Calculated properties

Within DFT-PBEsol, Pb3Sn2SSe4 (R3m, rhombohedral) (remark: doubtful: the gap is so narrow that the bands may be crossed or inverted) is found to have a calculated bandgap energy of 0.02 eV.

Au8Ag3 (C2/m, monoclinic) ((001) in-plane biaxial strain of -1.5%) was studied in OFR2, where its calculated bandgap energy equals 0.00 eV.

RbCuMnTe2 (I-4m2, tetragonal) was studied in hybrid DFT (HSE06), where its calculated bandgap energy equals 1.68 eV.

Within rVV10, C14H10N4O4 (P-1, triclinic) (P = 0.5 GPa) is found to have a calculated bandgap energy of 2.48 eV.

Within DFT-PBEsol, Ru4CoPtAl6 (P4/mmm, tetragonal) (+1% biaxial strain parallel to (001), zero out-of-plane strain) is found to have a calculated bandgap energy of 0.00 eV.

Within hybrid DFT (HSE06), In3AlN2Sb2 (Pmm2, orthorhombic) is found to have a calculated bandgap energy of 0.00 eV.

HfPt2SSe5 (P3m1) was studied in MN12-SX, where its calculated bandgap energy equals 0.83 eV.

Within PBEsol0, ilmenite nickel titanium oxide (R-3, rhombohedral) (remark: not the ground state) is found to have a calculated bandgap energy of 4.67 eV.

Within r2SCAN0, 2H delafossite silver aluminum oxide (shear strain of +2.25% between the [0001] and [11-20] directions) is found to have a calculated bandgap energy of 3.94 eV. In experiments on unstrained AgAlO2 (Pna21), the band gap is 2.83 eV.

Within HISS+SOC, PtIn2GeO6 (R3, rhombohedral) (uniaxial strain ε = +1.2% along [0001]) (remark: doubtful: the cell isn't fully relaxed) is found to have a calculated bandgap energy of 1.25 eV.

TaPtGe (Pnma) was studied in DFT (r2SCAN), where its calculated bandgap energy equals 0.00 eV.

Within mBEEF, Mg3HgZnS5 (R3m, rhombohedral) (at the lattice parameters of Cd3HgZnS5) is found to have a calculated bandgap energy of 1.64 eV.

Within HSEsol, VFe5S8 (Pm, monoclinic) (P = 20 GPa) is found to have a calculated bandgap energy of 0.00 eV.

InCr4NiSe8 (F-43m, cubic) (+2.25% axial strain along [001] at fixed cross-section) was studied in DFT-PBEsol (remark: doubtful), where its calculated bandgap energy equals 0.00 eV.

Within PBEsol+DMFT, hexagonal Ni3In is found to have a calculated bandgap energy of 0.00 eV. Measurements on Ni3In (P63/mmc) find a band gap of 0 eV (a metal, no gap).

NiSn2P3 (Cm) was studied in AM05, where its calculated bandgap energy equals 0.00 eV.